Within r²SCAN, Ag$_6$AsPS$_6$ (R3, no. 146) (external pressure of 0.5 GPa) is found to have a cell parameter a of 10.58 angstrom, a cell parameter along the c axis of 9.133 angstrom, a crystal density of 5.319 g/cm3, an average nearest-neighbor distance of 2.306 angstrom, a shortest As nearest-neighbour distance of 2.281 angstrom and a longest As–X distance (X = first-shell neighbor) of 2.281 angstrom.
KRhSe$_2$ (potassium rhodium selenide) (R$\bar{3}$m, no. 166) was studied in GGA-PBEsol (remark: doubtful), where its direction-averaged optical dielectric constant equals 12.66 and its long-wavelength index of refraction (isotropic average) equals 3.559.
TiCo$_2$P$_2$ (titanium cobalt phosphide) (I4/mmm, no. 139) was studied in MACE-MPA-0 (machine-learned potential) (remark: without LO-TO splitting), where its highest optical phonon frequency at Γ equals 499 cm^-1.
Within HSEsol, wurtzite ZnTe (P6$_3$mc, no. 186) ((11$\bar{2}$0) biaxial strain, ε = -3%) is found to have a computed minimum direct band gap of 2.034 eV. When ZnTe (P63mc) is measured, the band gap is 2.3 eV (nanostructure, micro-photoluminescence of single nanowires at room temperature).
ordered MgZr$_{0.5}$Ti$_{0.5}$O$_3$ (R3, no. 146) ((11$\bar{2}$0) biaxial strain, ε = -1.2%) was studied in GGA-PBEsol (remark: doubtful), where its effective mass of electrons equals 3.72 m_e.
Within r2SCAN+SOC, In$_7$Pb$_5$ intermetallic (Pmm2, no. 25) is found to have an average DOS within approximately ±0.4 eV of the Fermi level of 0.446 states/eV per atom.
ordered In$_{0.5}$Al$_{1.5}$NSb (Cmm2, no. 35) was studied in BEEF-vdW, where its formation energy from the elements equals -0.3 eV atom⁻¹.
Within GGA-PBEsol, post-perovskite Fe2O3 (Cmcm) (-2.4% biaxial strain in the (001) plane) (remark: doubtful) is found to have a volume of 8 Å³ per atom. As measured, unstrained Fe2O3 (R-3c) has a volume of 10.06 Å³/atom (diffraction).
Au4Pd4Ge (I4/mmm) was studied in r²SCAN, where its formation energy from the elements equals -0.1 eV atom⁻¹.
Ba$_3$SnO$_4$ (barium tin oxide) (Amm2, no. 38) was studied in HSE, where its crystal density equals 6.127 g/cm3, its average nearest-neighbor distance equals 2.418 angstrom, its cell length b equals 7.944 angstrom, its cell parameter along the c axis equals 7.750 angstrom and its mean bond length between the Sn site and its 2 nearest neighbours equals 2.038 angstrom.
Within PBEsol+DMFT, ordered NbSe$_{0.5}$S$_{0.5}$ (Pmm2, no. 25) (Pmm2 configuration, 25% heteroatomic pairs) is found to have a largest screened d-shell local moment in the paramagnetic phase of 0.150 Bohr magnetons, a highest instantaneous on-site magnetic moment of the d electrons of 1.747 Bohr magnetons and an effective mass enhancement of 1.131.
Within HSE12s, Pb$_4$CdSnS$_6$ (lead cadmium tin sulfide) (P2/m, no. 10) is found to have a computed minimum direct band gap of 0.264 eV.